compound	symmetry	system	theory	remark	magnetization M [μB/atom]	lab value
HfRuCoZn	F-43m	on the lattice of HfRuCoAl	OFR2	-	0.00	-
Heusler MnFe₂Si	-	-	LDA	-	0.75	saturation moment per atom = 0.6 μB (L2_1, 5 K, bulk, prepared at 900 C)
τ-MnAl	P4/mmm	-2.4% biaxial strain in the (110) plane	r²SCAN+SOC	-	1.32	-
VFe4Pd	F-43m	-	r2SCAN	doubtful	1.36	-
orthorhombic CsRb₃Fe₂O₄	Amm2, #38	-	PBEsol	-	0.80	-
Sc4LiCu	Cmmm	-	PBEsol	-	0.14	-
monoclinic HgMn₃STe₃	C2, #5	-	r2SCAN	-	0.00	-
rhombohedral RbCrS₂	R3m, #160	(10-10) biaxial strain, ε = +1%	rVV10+U	-	0.75	-
cubic NiSiGe	F-43m, #216	in the NiAlGe lattice	PBEsol	-	0.00	-
orthorhombic MnTe	Cmc2₁, #36	(100) biaxial strain, ε = -1.2%	r2SCAN	-	0.00	-
tetragonal Fe₃Pd₂	I4/mmm, #139	-	rMS-RPBEl	-	1.82	-
tetragonal Co₈Al₃C	P422, #89	-	BEEF-vdW	-	0.77	-
tetragonal Fe₂CoGe	P4/mmm, #123	-	r²SCAN+rVV10	-	1.81	Fe2CoGe (F-43m): saturation moment per atom = 1.35 μB (polycrystal, 5 K, SQUID magnetometry at 5 T)
alpha-O	C2/m, #12	at 1.5 gigapascals	rev-vdW-DF2	-	1.00	-
Ta6Mn4CoPd	I4/mmm	-	rMS-RPBEl	-	0.16	-
TiVGe	P-62m	-	mBEEF	-	0.51	-